| Crystal | Space group | Case | Theory | Remark | Highest Γ-point phonon frequency [cm⁻¹] | experiment |
|---|---|---|---|---|---|---|
| SiO₂ | I4₁/amd | -0.8% uniaxial strain along [100] | non-SCC DFTB (tight binding) | without LO-TO splitting | 1060 | unstrained SiO2 (P42/mnm): highest zone-centre phonon = 966.2 cm⁻¹ (Raman) |